Computed values

LiLa5Si4ON10 [P1] / r²SCAN / first-order pressure coefficient of the electronic gap: -2.8 meV/GPa / calculated band-gap deformation potential dE_g/d ln V: 0.39 eV / calculated direct band gap deformation potential ∂Eg,dir/∂ln V: -0.81 eV / B: 141 GPa
Na3PdRh3S8 [R-3m] / r²SCAN / calculated smallest direct band-gap energy Eg,dir: 0.72 eV
CrNiP [Pnma] / r²SCAN / per-atom electron population of the occupied Cr(3d) states: 5.1 / Cr 3d-band center vs. EF (occupied states): -2.32 eV / per-atom electron population of the occupied Ni(3d) states: 8.8 / Ni 3d-band center vs. EF (occupied states): -2.74 eV / per-atom electron population of the occupied P(3p) states: 3.9 / P 3p-band center vs. EF (occupied states): -5.50 eV
Ba2TbO3Cl [P4/nmm] / r²SCAN / average volume per atom: 20.7 A^3/atom
CaAg2Ge2 [I4/mmm] / r²SCAN / average volume per atom: 20.4 A^3/atom [experiment: volume = 20.49 Å³/atom (diffraction)]
ditellurium bromide [Cm] / r2SCAN+rVV10 / average Bader charge of Te: 0.25 e / average Bader charge of Br: -0.51 e
BaEr2CuO5 [Pnma] / r²SCAN / average volume per atom: 13.3 A^3/atom [experiment: volume = 13.40 Å³/atom (diffraction)]
thulium bismuthide [Fm-3m] / r2SCAN+rVV10 / density of states at the Fermi energy: 0.11 per eV per atom
La3Ir4Zn4 [Immm] / r²SCAN / calculated energy gap including spin-orbit interaction: 0.00 eV
Y4Ga3Sn [Pmm2] / r²SCAN / average Bader charge of Y: 1.56 e / average Bader charge of Ga: -1.53 e / average Bader charge of Sn: -1.64 e
Cs2TeI2Br4 [I4/mmm] / r2SCAN+SOC / spin splitting of the valence band: 0.00 meV / spin-splitting parameter α of the valence band: 0.00 eV Å / spin-orbit-induced spin splitting in the conduction band: 0.00 meV / spin-splitting parameter α of the conduction band: 0.00 eV Å
CrF5 [P21] / HSE06 / calculated smallest direct band-gap energy Eg,dir: 3.02 eV